First-principles data

We ran PBEsol on RuNi₂AgAl₄ intermetallic [P4/mmm, No. 123] and found that its elastic stiffness c33 is 189.4 GPa, its elastic stiffness c44 is 99.93 GPa, its Poisson's ratio from the Hill-averaged bulk and shear moduli is 0.355, its aggregate compressional wave velocity VP is 5.855 km/s, its polycrystalline shear wave velocity is 2.777 km/s and its elastic-constant Debye temperature TD is 394.7 K.
We ran PBEsol on cinnabar-type mercury(II) selenide [P3₂21, No. 154] and found that its elastic stiffness c33 is 59.34 GPa, its elastic stiffness c44 is 18.92 GPa, its Poisson's ratio from the Hill-averaged bulk and shear moduli is 0.294, its aggregate compressional wave velocity VP is 2.365 km/s, its polycrystalline shear wave velocity is 1.276 km/s and its elastic-constant Debye temperature TD is 144.3 K. In experiments on HgSe (F-43m), the Poisson's ratio is 0.361 (isotropic average of measured elastic constants). In experiments on HgSe (zincblende, F-43m), the Debye temperature is 151 K (from elastic constants, low-temperature limit).
We ran HSE03 on Os₂YGeAs [I4mm, No. 107] and found that its elastic stiffness c33 is 277.9 GPa, its elastic stiffness c44 is 77.35 GPa, its Poisson's ratio from the Hill-averaged bulk and shear moduli is 0.275, its aggregate compressional wave velocity VP is 5.013 km/s, its polycrystalline shear wave velocity is 2.794 km/s and its elastic-constant Debye temperature TD is 356.4 K.
When SrRhGe2Si [I4mm] is calculated with PBEsol, the elastic stiffness c33 is 164.1 GPa, the elastic stiffness c44 is 48.36 GPa, the isotropically averaged Drude plasma energy is 4.418 eV, the basal-plane Drude plasma energy ħω_p is 4.130 eV, the intraband plasma frequency ωp (E ∥ c) is 4.945 eV and the directionally averaged resistivity–mean free path product is 16.97 10⁻¹⁶ Ω m².
When Cs₃Ag₂Cl (cesium silver chloride) [P4/mmm, No. 123] is calculated with rev-vdW-DF2, the elastic stiffness c33 is 24.21 GPa, the elastic stiffness c44 is 8.23 GPa, the Poisson's ratio from the Hill-averaged bulk and shear moduli is 0.220, the aggregate compressional wave velocity VP is 2.241 km/s, the polycrystalline shear wave velocity is 1.343 km/s and the elastic-constant Debye temperature TD is 128.2 K.
When Ga₃Ba₃Ge₂SbO₁₄ [P321, No. 150] is calculated with PBEsol, the elastic stiffness c33 is 171.5 GPa, the elastic stiffness c44 is 50.71 GPa, the Poisson's ratio from the Hill-averaged bulk and shear moduli is 0.312, the aggregate compressional wave velocity VP is 5.287 km/s, the polycrystalline shear wave velocity is 2.761 km/s and the elastic-constant Debye temperature TD is 377.4 K.
When Mg3TaPd4 [P4/mmm] is calculated with PBEsol, the elastic stiffness c33 is 154.3 GPa, the elastic stiffness c44 is 81.16 GPa, the Poisson's ratio from the Hill-averaged bulk and shear moduli is 0.303, the aggregate compressional wave velocity VP is 4.711 km/s, the polycrystalline shear wave velocity is 2.506 km/s and the elastic-constant Debye temperature TD is 334.1 K.
We ran PBEsol on BiIn₄Sb₂Se [I4̄2m, No. 121] and found that its elastic stiffness c33 is 48.40 GPa, its elastic stiffness c44 is 12.17 GPa, its highest Gamma-point phonon wavenumber of the calculated cell is 166.2 cm⁻¹, its In₄Sb₃Se–In₄Bi₃Se mixing energy (I4̄2m endmembers as reference) is -1.839 meV atom⁻¹, its Poisson's ratio from the Hill-averaged bulk and shear moduli is 0.375 and its aggregate compressional wave velocity VP is 2.991 km/s.
When Ti3BC3 [P4/mmm] is calculated with HSE06, the elastic stiffness c33 is 627.0 GPa, the elastic stiffness c44 is 152.2 GPa, the Poisson's ratio from the Hill-averaged bulk and shear moduli is 0.203, the aggregate compressional wave velocity VP is 10.19 km/s, the polycrystalline shear wave velocity is 6.222 km/s and the elastic-constant Debye temperature TD is 957.0 K.
We ran HSE06 on SrLaIr intermetallic [P3m1, No. 156] and found that its elastic stiffness c33 is 28.24 GPa, its elastic stiffness c44 is 5.45 GPa, its Poisson's ratio from the Hill-averaged bulk and shear moduli is 0.324, its aggregate compressional wave velocity VP is 2.444 km/s, its polycrystalline shear wave velocity is 1.248 km/s and its elastic-constant Debye temperature TD is 125.7 K.
We ran LDA on Ir₂ZnGa intermetallic [P4/mmm, No. 123] and found that its elastic stiffness c33 is 396.5 GPa, its elastic stiffness c44 is 127.0 GPa, its Poisson's ratio from the Hill-averaged bulk and shear moduli is 0.310, its aggregate compressional wave velocity VP is 5.060 km/s, its polycrystalline shear wave velocity is 2.655 km/s and its elastic-constant Debye temperature TD is 373.4 K.
When VTiSi [I4/mmm] is calculated with PBEsol, the elastic stiffness c33 is 324.2 GPa, the elastic stiffness c44 is 70.64 GPa, the basal-plane Drude plasma energy ħω_p is 4.051 eV, the directionally averaged resistivity–mean free path product is 10.65 10⁻¹⁶ Ω m², the resistivity–mean free path product in the basal plane is 9.198 10⁻¹⁶ Ω m² and the c-axis resistivity scaling figure of merit (ρ0λ) is 15.55 10⁻¹⁶ Ω m².
We ran PBEsol on Cs6OTe2 [P-3m1] and found that its elastic stiffness c33 is 22.42 GPa, its elastic stiffness c44 is 5.46 GPa, its Poisson's ratio from the Hill-averaged bulk and shear moduli is 0.277, its aggregate compressional wave velocity VP is 2.237 km/s, its polycrystalline shear wave velocity is 1.242 km/s and its elastic-constant Debye temperature TD is 119.7 K.
We ran PBEsol on Ba₂ZrSnO₆ (barium zirconium tin oxide) [P4/mmm, No. 123] and found that its elastic stiffness c33 is 308.4 GPa, its elastic stiffness c44 is 89.32 GPa, its Poisson's ratio from the Hill-averaged bulk and shear moduli is 0.245, its aggregate compressional wave velocity VP is 6.527 km/s, its polycrystalline shear wave velocity is 3.792 km/s and its elastic-constant Debye temperature TD is 516.0 K.
When BaIn₂PbO₆ (barium indium lead oxide) [R3̄, No. 148] is calculated with HISS, the elastic stiffness c33 is 129.2 GPa, the elastic stiffness c44 is 23.46 GPa, the Poisson's ratio from the Hill-averaged bulk and shear moduli is 0.302, the aggregate compressional wave velocity VP is 4.842 km/s, the polycrystalline shear wave velocity is 2.579 km/s and the elastic-constant Debye temperature TD is 333.0 K.
When SrMg₂Sn₂ intermetallic [I4/mmm, No. 139] is calculated with HSE06, the elastic stiffness c33 is 84.67 GPa, the elastic stiffness c44 is 21.85 GPa, the Poisson's ratio from the Hill-averaged bulk and shear moduli is 0.263, the aggregate compressional wave velocity VP is 4.081 km/s, the polycrystalline shear wave velocity is 2.313 km/s and the elastic-constant Debye temperature TD is 251.5 K.